Mo₂S₃Se (space group #8), 2D form, 1-layer / HSE06@PBE / calculated electronic band gap 2.2 eV; vs experimental value: Mo2S3Se (alloy, P63/mmc): optical gap 1.79 eV (1 layer, photoluminescence)
calcite-type InBO₃ / LAK / calculated electronic band gap 3.7 eV; vs experimental value: band gap 5.3 eV (calcite type, powder)
trigonal LiNbO₃(112̄0) surface, 10.3 Å thick layer / HSE06@PBE / calculated electronic band gap 5.1 eV; vs experimental value: bulk LiNbO3 (R3c): band gap 4.0 eV (approximate value)
Bi₂O₂Te(101) surface (space group #139), 3.8 Å thick layer / DFT (r2SCAN) / calculated electronic band gap 1.2 eV
Al₃As₂Sb(100) surface (space group #44), 6.2 Å thick layer / HSE06@PBE / calculated electronic band gap 0.7 eV
Ti₂Se₃Te (space group #156) / r²SCAN+rVV10 / calculated electronic band gap 0.0 eV
Ni2In-type MnCoGe / optB86b-vdW / calculated electronic band gap 0.0 eV
InSbTe₂Se, 2D form / hybrid DFT (HSE06) / calculated electronic band gap 1.0 eV
Al₃Zn(111) surface (space group #221), 13.9 Å thick layer / DFT (PBEsol) / calculated electronic band gap 0.0 eV
MnPtSe₃S, 2D form / DFT (LDA) / calculated electronic band gap 0.2 eV
wurtzite SnC / DFT (PBE) / calculated electronic band gap 0.8 eV
wurtzite SiGe (space group #186) / rev-vdW-DF2 / calculated electronic band gap 0.5 eV; vs experimental value: Si0.5Ge0.5 (alloy, amorphous): optical gap 1.43 eV (film, hydrogenated a-Si,Ge:H, about 50 at.% Ge, magnetron sputtered, Tauc plot)
AlGa3H12 (space group R-3m) / LDA (VWN) / calculated electronic band gap 0.4 eV
NaBiS₂(010) surface (space group #43), 11.6 Å thick layer / HSE06@PBE / calculated electronic band gap 1.3 eV; vs experimental value: NaBiS2 (alloy, Fm-3m): band gap 1.4 eV (nanostructure, optical absorption)
GaAlS₃(100) surface (space group #12), 7.6 Å thick layer / revPBE / calculated electronic band gap 0.9 eV
La₆YLuO₁₂ (space group #148) / PBEsol0 / calculated electronic band gap 6.0 eV